Computed values

Lu3Sc4MgIr8 (Pmmm) / DFT (r2SCAN) / volume: 17.1 Å3/atom
Ti5C4H (I4/m) / DFT (r2SCAN) / volume: 10.2 Å3/atom
BCT-zinc oxide / DFT (r2SCAN) / volume: 12.3 Å3/atom; vs lab value: ZnO (P63mc): volume = 11.90 Å³/atom (293 K, diffraction)
orthorhombic ReRuOsB<sub>6</sub> (rhenium ruthenium osmium boride) (Ama2) / DFT (r2SCAN) / volume: 9.0 Å3/atom